Calculated properties

Task: estimate the PBE result for the (100) surface of In3P2As (Imm2) (6.3 Å film).
Answer: calculated direct gap E$_g$,dir 1.066 eV

Q: What does HSE06 give for a sheet of InSbSe3 (R3m) (2 layers)?
A: The calculated direct gap E$_g$,dir is 1.121 eV.
As measured, bulk InSbSe3 (Pnma) has a band gap of 0.92 eV (optical measurement).